{"compound": "TiHf2Se6", "space_group": "R-3", "system": "(0001) plane strained biaxially by +1.5%", "method": "r2SCAN+rVV10", "computed smallest direct gap [eV]": 0.788}
{"compound": "InB3As4", "space_group": "R3m", "system": "at a pressure of 10 GPa", "method": "r2SCAN+SOC", "computed band gap [eV]": 0.00}
{"compound": "MnK2Cl4Br2", "space_group": "I4/mmm", "system": "(001) plane strained biaxially by +2.4%", "method": "DFT (PBEsol)", "largest spin moment on one atom [μB]": 2.828, "energy relative to the unstrained cell [meV/atom]": 1.755, "mean in-plane stress, positive in tension [GPa]": 0.423}
{"compound": "Tl2Li2STe3", "space_group": "C2", "system": "(001) plane strained biaxially by -0.5%", "method": "DFT (PBEsol)", "volume [Å³ per atom]": 30.3}
{"compound": "AlGaNP", "space_group": "Cc", "method": "DD-RSH-CAM", "computed band gap [eV]": 2.56}
{"compound": "Cu2SiO3", "space_group": "Imm2", "method": "r2SCAN meta-GGA", "volume [Å³ per atom]": 10.7}
{"compound": "Ag2Cu5Al", "space_group": "I4/mmm", "method": "MACE-MPA-0 (machine-learned potential)", "bulk modulus [GPa]": 118}
{"compound": "SiC", "space_group": "C2/m", "system": "uniaxial ε_[100] = -3.6%, ε_⊥ = 0", "method": "PET-OMat-S (machine-learned potential)", "energy relative to the unstrained cell [meV/atom]": 17.80, "uniaxial stress, positive in tension [GPa]": -14.45}
{"compound": "NiPt3Hf4Ge4", "space_group": "R3m", "method": "DFT (PBEsol)", "formation energy [eV per atom]": -0.92}
{"compound": "BeZn3S2TeSe", "space_group": "Amm2", "method": "PBEsol+U", "computed band gap [eV]": 1.64}
{"compound": "Lu3MgO", "space_group": "Pm-3m", "system": "+3% (111) biaxial strain, out-of-plane dimension fixed", "method": "DFT (PBEsol)", "density of states within about 0.2 eV of the Fermi level [states/eV per atom]": 0.566, "energy relative to the unstrained cell [meV/atom]": 20.90, "mean in-plane stress, positive in tension [GPa]": 5.235}
{"compound": "Al2Pd", "space_group": "P-62m", "method": "MS-B86bl", "density of states within about 0.2 eV of the Fermi level [states/eV per atom]": 0.331}
{"compound": "BiLi4Cs2Sb", "space_group": "Pmm2", "method": "r2SCAN meta-GGA", "remark": "doubtful", "mean electronic relative permittivity": 6.034, "long-wavelength refractive index (mean over directions)": 2.456}
{"compound": "Au3Nb", "space_group": "P63/mmc", "method": "DFT (PBEsol)", "density of states within about 0.2 eV of the Fermi level [states/eV per atom]": 0.948, "shear modulus (Hill average) [GPa]": 51.34, "Young's modulus (Hill average) [GPa]": 141.1, "elastic constant C11 [GPa]": 229.8, "elastic constant C12 [GPa]": 168.8, "elastic constant C13 [GPa]": 138.8}
{"compound": "Cs2Ag2TiS4", "space_group": "C222", "method": "r2SCAN meta-GGA", "computed band gap [eV]": 1.85, "experiment": "Cs2Ag2TiS4 (P42/mcm): band gap 2.44 eV (optical absorption)"}
{"compound": "Bi2LaO4I", "space_group": "P4/mmm", "method": "SevenNet-0 (machine-learned potential)", "volume [Å³ per atom]": 20.1, "experiment": "volume 19.32 Å³/atom (diffraction)"}
{"compound": "Sn2MoHfS8", "space_group": "C2/m", "system": "(010) plane strained biaxially by +1.5%", "method": "DFT (PBEsol)", "lowest optical phonon at the zone centre (negative if imaginary) [cm⁻¹]": -81.88}
{"compound": "NbTl3S4", "space_group": "I-43m", "method": "r2SCAN meta-GGA", "lowest optical phonon at the zone centre (negative if imaginary) [cm⁻¹]": 25.73, "mean electronic relative permittivity": 6.408, "long-wavelength refractive index (mean over directions)": 2.531, "birefringence (extraordinary less ordinary index)": 0.000}
{"compound": "HgAg2Cl3I", "space_group": "P1", "method": "DD-r2SCANH", "computed smallest direct gap [eV]": 3.611}
{"compound": "Ni3Nb2Mg", "space_group": "P4/mmm", "system": "(001) plane strained biaxially by -0.8%", "method": "r2SCAN meta-GGA", "lowest optical phonon at the zone centre (negative if imaginary) [cm⁻¹]": 97.99}
{"compound": "TiBaAs2", "space_group": "P63/mmc", "system": "(0001) plane strained biaxially by +3.6%", "method": "MS2", "remark": "doubtful", "density of states within about 0.2 eV of the Fermi level [states/eV per atom]": 0.270}
{"compound": "BeO", "space_group": "P42/mnm", "system": "+2% (110) biaxial strain, out-of-plane dimension fixed", "method": "PET-OMat-S (machine-learned potential)", "energy relative to the unstrained cell [meV/atom]": 8.944, "mean in-plane stress, positive in tension [GPa]": 9.388}
{"compound": "NbLu2LiO6", "space_group": "R3", "method": "MACE-MPA-0 (machine-learned potential)", "shear modulus (Hill average) [GPa]": 56.84, "Young's modulus (Hill average) [GPa]": 141.6, "elastic constant C11 [GPa]": 215.7, "elastic constant C12 [GPa]": 90.78, "elastic constant C13 [GPa]": 46.19, "elastic constant C33 [GPa]": 106.8}
{"compound": "graphite (C)", "space_group": "P63/mmc", "system": "+2% [1-100] uniaxial strain", "method": "vdW-DF3-opt1", "computed band gap [eV]": 0.00, "experiment": "unstrained C (graphite, P63/mmc): band gap 0.0 eV (0 K)"}
{"compound": "B2NP", "space_group": "P-4m2", "method": "r2SCAN meta-GGA", "remark": "without LO-TO splitting", "highest zone-center phonon [cm⁻¹]": 988}
{"compound": "La2MgCa", "space_group": "Fm-3m", "method": "DFT (PBEsol)", "volume [Å³ per atom]": 33.0}
{"compound": "Li2CaAs2", "space_group": "P-3m1", "system": "lattice fixed to that of CaCu2As2", "method": "r2SCAN meta-GGA", "resistivity times mean free path, ρλ (along c) [10⁻¹⁶ Ω m²]": 29.53}
{"compound": "Zn3HgSe2Te2", "space_group": "Cm", "method": "PBEsol+D3(BJ)", "formation energy [eV per atom]": -0.34}
{"compound": "B4PAsSb2", "space_group": "R3m", "method": "DFT-LDA", "hole mass (harmonic mean over directions) [m_e]": 0.241}
{"compound": "HfRbCsCl6", "space_group": "F-43m", "method": "MACE-MPA-0 (machine-learned potential)", "volume [Å³ per atom]": 33.2}
{"compound": "W2NbMoC2", "space_group": "Pm", "method": "DFT (PBEsol)", "volume [Å³ per atom]": 12.6}
{"compound": "Bi2SnZn", "space_group": "R3m", "method": "DFT (PBEsol)", "volume [Å³ per atom]": 33.8}